Calculated properties

At the PET-OMat-S (machine-learned potential) level, Au3PdSb (P2/m, no. 10) (remark: without LO-TO splitting) shows a top zone-centre optical mode of 163 cm^-1.
At the DFT (PBEsol) level, cubic rubidium lead iodide (Pm-3m, no. 221) (remark: without LO-TO splitting) shows a top zone-centre optical mode of 77 cm^-1.
According to EAM (force field), Fe6Co6PtNi (P4mm, no. 99) (remark: without LO-TO splitting) has a top zone-centre optical mode of 291 cm^-1.
In the lab, Si (Fd-3m) shows a highest zone-centre phonon of 523 cm⁻¹ (298 K, Raman scattering). According to r2SCAN meta-GGA, diamond cubic silicon (remark: without LO-TO splitting) has a top zone-centre optical mode of 516 cm^-1.
According to revTPSS, AgLuS2 (R-3m, no. 166) (remark: without LO-TO splitting) has a top zone-centre optical mode of 300 cm^-1.
According to DFT-LDA, Al2AsSb (R3m, no. 160) (+0.8% biaxial strain in the (10-10) plane) (remark: without LO-TO splitting) has a top zone-centre optical mode of 357 cm^-1.
At the DFT (PBEsol) level, InBTeF4 (F-43m, no. 216) (remark: doubtful; without LO-TO splitting) shows a top zone-centre optical mode of 1020 cm^-1.
At the DFT (PBE) level, Cd2SSe (P3m1, no. 156) (-4.5% biaxial strain in the (0001) plane, other dimensions held) (remark: without LO-TO splitting) shows a top zone-centre optical mode of 286 cm^-1.
At the DFT (PBE) level, titanium orthosilicate (F-43m, no. 216) (remark: without LO-TO splitting) shows a top zone-centre optical mode of 1053 cm^-1.
At the PET-OMat-S (machine-learned potential) level, ThCu2Ge2 (I4/mmm, no. 139) (remark: without LO-TO splitting) shows a top zone-centre optical mode of 240 cm^-1.
In the lab, HgS (F-43m) shows a highest zone-centre phonon of 177 cm⁻¹ (film, optical spectra). According to BLYP, metacinnabar (mercury sulfide) (on the lattice of CdS) (remark: without LO-TO splitting) has a top zone-centre optical mode of 154 cm^-1.
According to DFT (PBE), NaCuSe (P4/nmm, no. 129) (+1.6% biaxial strain in the (110) plane) (remark: without LO-TO splitting) has a top zone-centre optical mode of 182 cm^-1.
In the lab, NaNO3 (R-3c) shows a highest zone-centre phonon of 1384 cm⁻¹ (powder, film, micro-Raman). At the DFT (PBEsol) level, calcite-type sodium nitrate (-2.4% biaxial strain in the (0001) plane) (remark: without LO-TO splitting) shows a top zone-centre optical mode of 1415 cm^-1.
At the MACE-MPA-0 (machine-learned potential) level, LiLaIn6 (P4/mmm) (+1% uniaxial strain along [110]) (remark: without LO-TO splitting) shows a top zone-centre optical mode of 218 cm^-1.
At the DFT (PBEsol) level, CeN (Fm-3m) (remark: without LO-TO splitting) shows a top zone-centre optical mode of 315 cm^-1.
According to PET-OMAD-S+D3(BJ) (machine-learned potential), Al2NP (P3m1) (at 15 GPa) (remark: without LO-TO splitting) has a top zone-centre optical mode of 796 cm^-1.
At the DFT (PBEsol) level, Ca2TiSnO6 (P4mm, no. 99) (remark: without LO-TO splitting) shows a top zone-centre optical mode of 798 cm^-1.
According to TPSS, Pb2SSe (P4/mmm, no. 123) (+2% uniaxial strain along [001]) (remark: without LO-TO splitting) has a top zone-centre optical mode of 87 cm^-1.
At the GFN1-xTB (tight binding) level, a sheet of WMoS4 (+2.25% biaxial strain in its plane) (remark: without LO-TO splitting) shows a top zone-centre optical mode of 418 cm^-1.
According to MS2, a 2D sheet of tungsten disulfide (+3% biaxial strain in its plane) (remark: without LO-TO splitting) has a top zone-centre optical mode of 433 cm^-1.
According to r2SCAN meta-GGA, HfTe (P-6m2, no. 187) (remark: without LO-TO splitting) has a top zone-centre optical mode of 179 cm^-1.
At the SevenNet-l3i5 (machine-learned potential) level, CuInSn (Cm, no. 8) (remark: doubtful; without LO-TO splitting) shows a top zone-centre optical mode of 162 cm^-1.
According to MACE-MPA-0 (machine-learned potential), Pb2HfNbO6 (I4mm) (remark: without LO-TO splitting) has a top zone-centre optical mode of 694 cm^-1.
According to PET-OMat-S (machine-learned potential), fluorite-type cobalt disilicide (Fm-3m, no. 225) (-3% biaxial strain in the (001) plane) (remark: without LO-TO splitting) has a top zone-centre optical mode of 350 cm^-1.